Calculated properties

Task: estimate the r²SCAN result for the (11-20) surface plane of trigonal Ti2VCN2 (space group P3m1) (thickness t = 8.9 Å).
Answer: DOS near E_F (about ±0.2 eV) 0.391 states/eV per atom

Q: What does optB86b-vdW give for a (100) film of nickel germanide (NiGe) (~8 Å thick)?
A: The work function is 4.78 eV.

Q: What does PBE give for the (001) surface plane of rock-salt hafnium mononitride (space group Fm-3m) (thickness t = 15.9 Å)?
A: The mean NN distance is 2.224 angstrom, the vertical distance between the film's topmost and bottommost nuclei is 13.72 angstrom and the minimum distance between any two atoms is 2.134 angstrom.

Task: estimate the LDA result for Au2Hg6SO3 (space group Pmm2) (remark: doubtful: it includes the strain energy of another functional's geometry).
Answer: E_mix (ref. AuHg3O2 and AuHg3S2, both Pmma) 35.81 meV per atom

Task: estimate the PBE result for the (11-20) surface plane of trigonal GaAlPSb (space group P3m1) (thickness t = 8.2 Å).
Answer: E_vac − E_CBM 3.65 eV

Q: What does r²SCAN give for the (100) surface plane of orthorhombic Cd2SSe (space group Pmn2_1) (thickness t = 4.2 Å)?
A: The E_vac − E_CBM is 3.71 eV.

Q: What does PET-OMat-S (machine-learned potential) give for orthorhombic Nb2AsP (space group Imm2)?
A: The bulk elastic modulus is 172 GPa.

Q: What does HSE06 give for tetragonal Y2Sc4In2CN7 (space group I-42m) (middle dopant–dopant configuration)?
A: The computed energy gap between occupied and unoccupied states is 0.000 eV.

Q: What does PBE+D3(BJ) give for a neutral vacancy on the hafnium sublattice (V_Hf) (next to 3 S and 3 Se) in monoclinic HfSSe (space group Cm) (pure-element reservoirs, 27-atom supercell)?
A: The defect formation enthalpy ΔH_f is 6.38 eV.

Task: estimate the r²SCAN result for the (001) surface plane of rock-salt lead(II) telluride (space group Fm-3m) (thickness t = 9.7 Å).
Answer: E_vac − E_VBM 4.72 eV
When PbTe (Fm-3m) is measured, the ionisation energy is 5 eV (photoemission threshold).

Q: What does LDA (VWN) give for a sheet of rhombohedral gallium(II) sulfide (GaS) (space group R-3m) (2 layers thick)?
A: The computed minimum vertical band gap is 1.802 eV.
When GaS (3-layer polytype, R-3m) is measured, the band gap is 2.55 eV (film, room-temperature photoluminescence).

Task: estimate the PBEsol result for the (11-20) surface of Ga2NP (space group R3m) (5.3 Å film).
Answer: surface energy γ 0.80 J m⁻²

Task: estimate the PBE+D3(BJ) result for the (11-20) surface of SiC3 (space group R3m) (4.2 Å film).
Answer: E_vac − E_VBM 4.46 eV

Task: estimate the rev-vdW-DF2 result for the (11-20) surface plane of hexagonal TaW2N3 (space group P-6m2) (thickness t = 8.7 Å) (remark: doubtful: it includes the strain energy of another functional's geometry).
Answer: surface energy γ 2.39 J m⁻²

Q: What does PBEsol+U give for oxygen-site fluorine (F_O) (site 2 of 4) in rhombohedral CaZn3O4 (space group R3m) (F doping level: 25%) (remark: doubtful)?
A: The net spin magnetic moment per cell is 0.171 μB and the highest spin magnetic moment among all atomic sites is 0.027 μB.

Task: estimate the PBE result for zinc-blende AlAs (space group F-43m).
Answer: cell parameter a 5.733 angstrom
Experiment gives it a = 5.66 Å (zincblende, 291 K).

Task: estimate the PET-OMAD-S (machine-learned potential) result for hexagonal Zr2AlN (space group P6_3/mmc).
Answer: atomic volume 16.1 Å^3/atom

Task: estimate the r2SCAN+D3(BJ) result for a neutral Sn vacancy in zinc-blende SnC (space group F-43m) (32-atom cell).
Answer: net spin magnetic moment per cell 4 μB and highest spin magnetic moment among all atomic sites 0.427 μB

Task: estimate the LDA result for the (010) surface plane of orthorhombic digold trioxide (Au2O3) (space group Fdd2) (thickness t = 9.6 Å) (remark: doubtful: it includes the strain energy of another functional's geometry).
Answer: surface energy γ 1.62 J m⁻²

Task: estimate the PBE result for the (10-11) surface plane of rhombohedral Nb2WMo2 (space group R-3m) (thickness t = 11.3 Å).
Answer: DOS near E_F (about ±0.2 eV) 0.771 states/eV per atom

Q: What does PBE0@PBE give for the (101) surface plane of tetragonal CaCdF4 (space group P4/mmm) (thickness t = 6.4 Å)?
A: The computed minimum vertical band gap is 7.128 eV.

Q: What does rev-vdW-DF2 give for niobium-site antimony (Sb_Nb) in 3R-niobium disulphide (Sb doping level: 14.3%)?
A: The DOS near E_F (about ±0.4 eV) is 0.448 states/eV per atom.

Task: estimate the PBEsol result for the (10-10) surface plane of hexagonal LaNiZn (space group P-62m) (thickness t = 18.5 Å).
Answer: surface energy γ 1.30 J m⁻²

Task: estimate the PET-OMat-S (machine-learned potential) result for hexagonal ZrNb3B8 (space group P6/mmm).
Answer: ΔH_f -0.77 eV atom⁻¹

Q: What does LDA give for the (010) surface of Cu2ClBr (space group Pmc21) (19.8 Å film)?
A: The computed energy gap is 0.70 eV.

Task: estimate the PBEsol result for In3P2Sb (space group I-4m2).
Answer: cell parameter a 4.311 angstrom and unit cell dimension c 18.25 angstrom

Q: What does PBE give for tetragonal Y4O4Br3Cl (space group I4mm)?
A: The atomic volume is 22.4 Å^3/atom.

Q: What does HSE06@PBE give for the (100) surface plane of tetragonal CaLaAlO4 (space group I4mm) (thickness t = 3.7 Å)?
A: The computed energy gap is 4.47 eV.

Q: What does PBEsol+D3(BJ) give for zinc-blende indium(III) phosphide?
A: The computed largest gap near E_F is 0.838 eV and the computed energy gap between occupied and unoccupied states is 0.838 eV.
As measured, it has a band gap of 1.35 eV (cubic (-43m)).

Q: What does PBE give for a neutral Sc vacancy (site 1 of 2) in Sc4AlN5 (space group C2/m) (30-atom cell, from the pure elements)?
A: The defect formation enthalpy ΔH_f is 8.90 eV.

Task: estimate the WC result for a neutral magnesium-on-aluminum antisite (Mg_Al) in orthorhombic MgCdGa2Al2O8 (space group Imm2) (calculated in a cell of 28 atoms).
Answer: computed largest gap near E_F 2.844 eV and computed energy gap between occupied and unoccupied states 0.000 eV

Q: What does PBEsol give for carbon-site phosphorus (P_C) (next to 4 Nb and 2 Ta) in tetragonal Ta2NbC3 (space group I4/mmm) (substitution level 1/15)?
A: The DOS near E_F (about ±0.4 eV) is 0.335 states/eV per atom.